First-principles data

With r2SCAN meta-GGA, we obtain for MgRe2N4 [P63/mmc] a D_calc of 9.42 g/cm3, an energy above the convex hull of competing phases of 94 meV atom⁻¹ and an E_coh of 5.59 eV per atom.

Calculations on AlI₃In [P2₁/c] with r2SCAN meta-GGA yield a total magnetic moment per atom of 0.00 μ_B/atom.

Measurements on Ni (Fm-3m) find an ordered moment of 0.62 μB (for Ni, neutron scattering). Measurements on Ni (fcc, Fm-3m) find a saturation magnetisation of 0.641 T (0 K, bulk). With r2SCAN meta-GGA, we obtain for Ni [P63/mmc] a highest magnetic moment on any atom of 0.82 μ_B, a Js of 0.81 T, a spin polarization ratio at the Fermi energy (absolute value) of 78 % and an energy of the lowest non-ferromagnetic order relative to the ferromagnetic state of 57 meV per magnetic atom.

With HSE06 hybrid DFT, we obtain for ordered Mg₀.₈Cd₀.₂O [R3̄m] a formation energy from the elements of -2.41 eV per atom.

Calculations on the Cu₉Ga₂IrNi₂Pt₂ (212̄) surface [P2/m] with RPBE yield a ΔE_H (RPBE) of -0.58 eV, a RPBE adsorption energy of CH₃ of 0.60 eV and a RPBE adsorption energy difference ΔE_H − ΔE_CH₃ of -1.18 eV.

Calculations on Co₂Fe₂NO₃ [Cmm2] with r2SCAN meta-GGA yield a calculated Eg^dir of 0.53 eV.

With r2SCAN meta-GGA, we obtain for the As₁₅Ga₁₅MnSe (110) surface [Cm] a surface energy σ of 0.68 J/m^2.

Calculations on As₂I₉Sb [P1] with HSE06 hybrid DFT yield a calculated Eg^dir of 2.55 eV.

With r2SCAN meta-GGA, we obtain for Rh [P4132] (remark: the magnetic order is undecided) a total magnetic moment per atom of 0.30 μ_B/atom.

With HSE06 with spin-orbit coupling, we obtain for LiO₂Ta [P6₃/mmc] a ΔEg (smallest vertical gap minus band gap, HSE06 with SOC) of 0.00 eV and a HSE06 energy gap without minus with spin-orbit interaction of 0.24 eV.

With HSE06 hybrid DFT, we obtain for ClO₁₂Sb₄Tl₂Y [Cm] a calculated band-gap energy of 0.93 eV.

Calculations on Cs₂Se₂ [Pbam] with r2SCAN+rVV10 yield a mean atomic volume of 37.0 A^3/atom.

Measurements on LiBaSb (P63/mmc) find a volume of 31.22 Å³/atom (293 K, diffraction). With r2SCAN+rVV10, we obtain for LiBaSb [P63/mmc] a mean atomic volume of 31.7 A^3/atom.

Calculations on wurtzite-derived CdGeN₂ with r2SCAN meta-GGA yield a total magnetic moment per atom of 0.00 μ_B/atom.

Calculations on B₂Cd₂CoRh₄Si [P4/mbm] with r2SCAN meta-GGA yield a D_calc of 9.97 g/cm3, an energy above the convex hull of competing phases of 41 meV atom⁻¹, an E_coh of 4.98 eV per atom and a total DOS at the Fermi energy of 0.23 per eV per atom.

Calculations on Ta4P [I422] with r2SCAN meta-GGA yield a formation energy from the elements of -0.28 eV per atom.

With r2SCAN meta-GGA, we obtain for Al₂Te₃ [Cc] a modulus of rigidity of 18 GPa and a Young modulus of 43 GPa.

Calculations on Cu₇O₁₂Sn₂Tl₂ [C2/m] with r2SCAN+U+rVV10 yield a total magnetic moment per atom of 0.00 μ_B/atom.

Calculations on Ge4Se3S [Pmn21] with r2SCAN meta-GGA yield a total magnetic moment per atom of 0.00 μ_B/atom.

With vdW-DF3-opt2, we obtain for FGaH₂O₂ [P1̄] a mean atomic volume of 8.4 A^3/atom.

With r2SCAN meta-GGA, we obtain for B₄ReU [P6̄] a mean atomic volume of 10.4 A^3/atom.

Calculations on a neutral oxygen-site vacancy in Mg₃MoO₆ [R3] with r2SCAN meta-GGA yield a change in net spin moment caused by a single vacancy of 1.99 μ_B.

With r2SCAN meta-GGA, we obtain for the (0001) surface of BaAl2O(BO3)2 [R32] an ionization energy of 3.96 eV.

With HSE06 hybrid DFT, we obtain for Mg₂O₃Zn [I4/mmm] (remark: or more) a min[E_CB2(k) − E_CB1(k)] for k near the CBM (HSE06) of 3 eV.